According to PBEsol, a vanadium-on-tungsten substitution (next to 4 Ag, 4 Al and 4 Cu) in W2Ag2CuAl3 [P4mm, #99] (1 in 8) has a substitution energy of -0.8 eV.
According to r2SCAN, Fe6PdNi5 [Cmmm, #65] has a net magnetization of 1.8 Bohr magnetons per atom.
Measurements on La3NbO7 (Cmcm) find a = 11.176, b = 7.639, c = 7.761 Å (polycrystal, X-ray diffraction, on the paper's own axes). According to PBEsol, La3NbO7 [Cmcm] has a unit cell dimension a of 11.10 Å, a cell length b of 7.489 Å and a length of lattice vector c of 7.740 Å.
At the PBEsol level, the (1 0 0) CaRuRhAs2 surface [I-4m2, #119] (8.2 Å film) shows a specific surface energy of 1.4 J m-2.
According to r2SCAN, Sn2Ge2Se3Te [Pm, #6] has a theoretical largest spacing between adjacent energy levels near the Fermi level of 0.861 eV and a theoretical HOMO-LUMO energy gap ΔEHL of 0.861 eV.
At the AM05 level, PtNiCu3 [Imm2] (remark: doubtful: it includes the strain energy of another functional's geometry) shows an E_f of 0.0 eV per atom.
According to optPBE-vdW, a neutral mercury-site vacancy (next to 4 Te) in HgZn2SeTe2 [P3m1, #156] (36-atom cell, from the pure elements) (remark: doubtful: it includes the strain energy of another functional's geometry) has an E_f of 0.2 eV.
At the TM level, the (001) surface of SrY2F8 [C2] (10.3 Å film) (remark: doubtful: it includes the strain energy of another functional's geometry) shows a specific surface energy of 0.7 J m-2.
According to HSE06, the (1 0 0) MnAuAg surface [I4mm, #107] (5.0 Å film) has a work function of 3.9 eV.
According to PBEsol, a phosphorus-on-nitrogen substitution (site 2 of 2) in CrWN2 [Cm, #8] (1 in 16) has a mean density of states in a window of roughly ±0.4 eV centred on EF of 0.533 states/eV per atom, a near-EF spin polarization of -0.21 %, a total spin magnetic moment of the cell of 2.191 μ_B and a max. atomic spin moment ms of 1.993 μ_B.
At the optPBE-vdW level, the (010) surface of Y3Ni2Si2 [Immm] (4.1 Å film) shows a work function of 3.5 eV.
According to PBEsol, NaAgCdSe2 [P3m1] has a shear modulus (VRH average) of 12.89 GPa, a Young's modulus (Voigt–Reuss–Hill average) of 34.35 GPa, an elastic stiffness coefficient c11 of 65.52 GPa, an elastic stiffness coefficient c12 of 33.38 GPa, an elastic stiffness coefficient c13 of 19.14 GPa and an elastic stiffness coefficient c33 of 43.98 GPa.
According to LDA, YCu3P2 [P-3m1, #164] has a mean density of states in a window of roughly ±0.4 eV centred on EF of 0.108 states/eV per atom.
According to r2SCAN, the (11-20) Cd3Zn2SSe4 surface [R3m, #160] (6.2 Å film) has an electron affinity χ of 3.9 eV.
According to vdW-DF-C09, the (0 0 1) Mn6FeCo5 surface [Immm, #71] (5.9 Å film) (remark: doubtful: it includes the strain energy of another functional's geometry) has a specific surface energy of 3.2 J m-2.
At the MACE-MPA-0 (machine-learned potential) level, a neutral O vacancy (4-fold site) in BaMg2As2O8 [R-3] (52-atom cell, from the pure elements) shows an E_f of 2.3 eV.
At the MACE-MPA-0 (machine-learned potential) level, Ti2Mo3Si3 [Ibam, #72] (remark: without LO-TO splitting) shows a highest-frequency Γ mode without LO–TO splitting of 394 cm⁻¹.
At the r2SCAN+rVV10 level, the (100) surface of Sr2MnTeO6 [I4/m] (11.2 Å film) (remark: not the ground state) shows a max. atomic spin moment ms of 3.337 μ_B.
At the MGGAC level, the (001) surface of NbNi4 [Imma] (6.1 Å film) shows a mean density of states in a window of roughly ±0.2 eV centred on EF of 1.119 states/eV per atom.
According to AM05, Pt6In8Si [R-3, #148] has a mean density of states in a window of roughly ±0.4 eV centred on EF of 0.256 states/eV per atom.
According to r2SCAN+rVV10, I substituting for Se in W3Se2Te4 [P-6m2] (1 in 8) has a unit cell dimension a of 3.472 Å, a length of lattice vector c of 21.61 Å, an avg. dopant–NN distance (3 neighbors) of 2.793 Å and a ΔV_atom/V_atom of 1.557 %.
At the r2SCAN+rVV10 level, a neutral Ni interstitial in La3Pt2NiIn3 [P31m] (27-atom cell) (remark: doubtful: the average over energy may be far from the value at the Fermi level itself, and can even change the other way) shows a mean density of states in a window of roughly ±0.4 eV centred on EF of 0.606 states/eV per atom.
At the LDA level, a neutral sulfur-site vacancy (site 1 of 5) in W3Mo2S5Se5 [Cm, #8] (30-atom cell, from the pure elements) (remark: doubtful: it includes the strain energy of another functional's geometry) shows an E_f of 3.5 eV.
At the LDA level, a sulfur-on-bromine substitution (11-fold site) in bromide of Millon's base (Hg2NBr) (1 in 8) shows a total spin magnetic moment of the cell of 1 μ_B and a max. atomic spin moment ms of 0.869 μ_B.
At the HSE06 level, a zirconium-on-tantalum substitution in KTaO3 [C2/m, #12] (1 in 6) shows a substitution energy of 1.2 eV.
At the r2SCAN level, BaCa2Mg [P4/mmm, #123] shows a unit cell dimension a of 4.013 Å, a length of lattice vector c of 10.56 Å, a density ρ of 2.361 g/cc, an average nearest-neighbor distance of 3.601 Å and a shortest interatomic distance of 3.464 Å.
At the r2SCAN level, ordered Hg0.5Zn0.5Te [I-42d, #122] shows an E_f of -0.4 eV per atom.
At the PET-OMAD-S (machine-learned potential) level, Mg2Cd4SeS4Te [Cm] shows a polycrystalline transverse sound velocity of 1.844 km/s and an elastic-constant Debye temperature TD of 208.7 K.
At the r2SCAN+SOC level, the (11-20) surface of CrB2 [R-3m] (5.8 Å film) shows a net magnetization of 0.2 Bohr magnetons per atom.
According to PBEsol, Ag3AsS4 [Pmn21, #31] (remark: doubtful: the gap is so narrow that the bands may be inverted) has a CBM effective mass of 0.08 m_e.
At the LDA level, an aluminum-on-silicon substitution in Li2SiO3 [Cmc21, #36] (1 in 6) shows a total spin magnetic moment of the cell of 1 μ_B and a max. atomic spin moment ms of 0.361 μ_B.
According to rev-vdW-DF2, the (100) surface of Hf2Te [C2/m] (22.6 Å film) has a mean density of states in a window of roughly ±0.2 eV centred on EF of 0.692 states/eV per atom.